When LaSc$_2$S$_4$I in P4/mmm is calculated with DFT-LDA, the elastic constant C13 is 37.83 GPa, the elastic constant C33 is 77.49 GPa, the elastic constant C44 is 5.85 GPa, the Poisson's ratio (Hill average) is 0.385, the longitudinal speed of sound in a polycrystal is 4.781 km/s and the transverse speed of sound in a polycrystal is 2.070 km/s.
When KMgScN$_2$ in P-4m2 is calculated with AM05, the elastic constant C13 is 11.05 GPa, the elastic constant C33 is 72.75 GPa, the elastic constant C44 is 4.05 GPa and the Poisson's ratio (Hill average) is 0.303.
We ran GGA-PBEsol on Na$_4$LiH$_5$ in I4/mmm and found that its elastic constant C13 is 12.49 GPa, its elastic constant C33 is 50.80 GPa and its elastic constant C44 is 24.97 GPa.
When GeSi$_4$C$_5$ in I-4 is calculated with GFN1-xTB (tight binding), the elastic constant C13 is 134.9 GPa, the elastic constant C33 is 318.1 GPa, the elastic constant C44 is 168.7 GPa, the Poisson's ratio (Hill average) is 0.225, the Vickers hardness (empirical estimate) is 19.94 GPa and the longitudinal speed of sound in a polycrystal is 10.24 km/s.
We ran GGA-PBE on Ag$_2$AlGaS$_4$ in I-4 and found that its elastic constant C13 is 53.14 GPa, its elastic constant C33 is 76.08 GPa and its elastic constant C44 is 26.14 GPa.
When TiWC$_2$ in P4/mmm is calculated with r2SCAN meta-GGA, the elastic constant C13 is 119.8 GPa, the elastic constant C33 is 783.9 GPa, the elastic constant C44 is 200.6 GPa, the Poisson's ratio (Hill average) is 0.214, the longitudinal speed of sound in a polycrystal is 7.857 km/s and the transverse speed of sound in a polycrystal is 4.740 km/s.
We ran GGA-PBEsol on RuCuAl$_2$ in P4/mmm and found that its elastic constant C13 is 125.0 GPa, its elastic constant C33 is 251.4 GPa, its elastic constant C44 is 108.5 GPa, its Drude plasma energy (mean over directions) is 5.590 eV, its Drude plasma energy (in the basal plane) is 5.853 eV and its Drude plasma energy (along c) is 5.025 eV.
When TiNiSi2 in P4/mmm is calculated with GGA-PBE, the elastic constant C13 is 107.5 GPa, the elastic constant C33 is 259.8 GPa, the elastic constant C44 is 42.25 GPa and the Poisson's ratio (Hill average) is 0.370.
We ran GGA-PBE on ScInN$_2$ in R-3m and found that its elastic constant C13 is 88.82 GPa, its elastic constant C33 is 339.5 GPa and its elastic constant C44 is 76.89 GPa.
We ran DFT-LDA on AlBNAs in P-6m2 and found that its elastic constant C13 is 7.07 GPa, its elastic constant C33 is 31.85 GPa, its elastic constant C44 is 8.15 GPa and its Poisson's ratio (Hill average) is 0.263.
When AlBPSb in R3m is calculated with GGA-PBE, the elastic constant C13 is 34.55 GPa, the elastic constant C33 is 198.0 GPa, the elastic constant C44 is 46.35 GPa, the Poisson's ratio (Hill average) is 0.222, the Vickers hardness (empirical estimate) is 8.775 GPa and the longitudinal speed of sound in a polycrystal is 6.387 km/s.
Experiment gives Sn (I41/amd) a C13 of 37.4 GPa (β (white tin), tetragonal, single crystal, 301 K, adiabatic), a C33 of 90.6 GPa, a C44 of 21.93 GPa (white tin, single crystal, 288 K) and a Poisson's ratio of 0.33 (293 K, annealed). We ran DFT-LDA on beta-Sn and found that its elastic constant C13 is 37.35 GPa, its elastic constant C33 is 93.82 GPa, its elastic constant C44 is 26.43 GPa and its Poisson's ratio (Hill average) is 0.316.
When SnPtS$_4$ in P-3m1 is calculated with PBE+D3(BJ), the elastic constant C13 is 23.12 GPa, the elastic constant C33 is 30.76 GPa, the elastic constant C44 is 16.72 GPa and the Poisson's ratio (Hill average) is 0.237.
We ran GGA-PBEsol on Al3P2As in P3m1 and found that its elastic constant C13 is 43.78 GPa, its elastic constant C33 is 157.6 GPa and its elastic constant C44 is 38.32 GPa.
We ran PBE+D3(BJ) on ScAsSe2Te in R3m and found that its elastic constant C13 is 27.37 GPa, its elastic constant C33 is 77.66 GPa, its elastic constant C44 is 35.75 GPa and its Poisson's ratio (Hill average) is 0.223.
We ran r2SCAN+rVV10 on AlB2-type VB2 in P6/mmm and found that its elastic constant C13 is 126.5 GPa, its elastic constant C33 is 520.2 GPa, its elastic constant C44 is 237.3 GPa, its Poisson's ratio (Hill average) is 0.164, its longitudinal speed of sound in a polycrystal is 11.16 km/s and its transverse speed of sound in a polycrystal is 7.076 km/s.
We ran rev-vdW-DF2 on SnGeSTe in R3m and found that its elastic constant C13 is 25.03 GPa, its elastic constant C33 is 42.20 GPa, its elastic constant C44 is 32.01 GPa, its Poisson's ratio (Hill average) is 0.235, its longitudinal speed of sound in a polycrystal is 3.579 km/s and its transverse speed of sound in a polycrystal is 2.105 km/s.
We ran r2SCAN meta-GGA on AlB2-type YB$_2$ and found that its elastic constant C13 is 78.61 GPa, its elastic constant C33 is 353.0 GPa, its elastic constant C44 is 167.2 GPa, its Poisson's ratio (Hill average) is 0.141, its longitudinal speed of sound in a polycrystal is 8.657 km/s and its transverse speed of sound in a polycrystal is 5.596 km/s.
We ran GGA-PBEsol on TaIrCo2 in P4/mmm and found that its elastic constant C13 is 202.1 GPa, its elastic constant C33 is 445.6 GPa, its elastic constant C44 is 207.8 GPa, its Poisson's ratio (Hill average) is 0.265, its longitudinal speed of sound in a polycrystal is 5.689 km/s and its transverse speed of sound in a polycrystal is 3.219 km/s.
When LuAlP$_2$ in P3m1 is calculated with GGA-PBEsol, the elastic constant C13 is 55.96 GPa, the elastic constant C33 is 106.2 GPa, the elastic constant C44 is 3.88 GPa and the Poisson's ratio (Hill average) is 0.422.
In experiments on ScAlO3 (Pnma), the longitudinal speed of sound is 9.25 km/s (polycrystal, bulk density 4.15 g/cm3). In experiments on ScAlO3 (perovskite, Pnma), the transverse speed of sound is 5.72 km/s (isotropic aggregate). We ran GGA-PBEsol on ScAlO3 in R3c and found that its elastic constant C13 is 99.29 GPa, its elastic constant C33 is 254.4 GPa, its elastic constant C44 is 103.8 GPa, its Poisson's ratio (Hill average) is 0.270, its longitudinal speed of sound in a polycrystal is 8.947 km/s and its transverse speed of sound in a polycrystal is 5.025 km/s.
When Ag$_5$Cl$_4$Br in I4/mmm is calculated with GGA-PBEsol, the elastic constant C13 is 44.86 GPa, the elastic constant C33 is 80.03 GPa and the elastic constant C44 is 5.07 GPa.
We ran GGA-PBEsol on GaAl$_4$N$_5$ in R3m and found that its elastic constant C13 is 83.26 GPa, its elastic constant C33 is 428.1 GPa, its elastic constant C44 is 99.46 GPa, its Poisson's ratio (Hill average) is 0.256, its Vickers hardness (empirical estimate) is 17.45 GPa and its longitudinal speed of sound in a polycrystal is 9.560 km/s.
When CsAu3PCl in P3m1 is calculated with GGA-PBE, the elastic constant C13 is 6.24 GPa, the elastic constant C33 is 8.62 GPa and the elastic constant C44 is 2.84 GPa.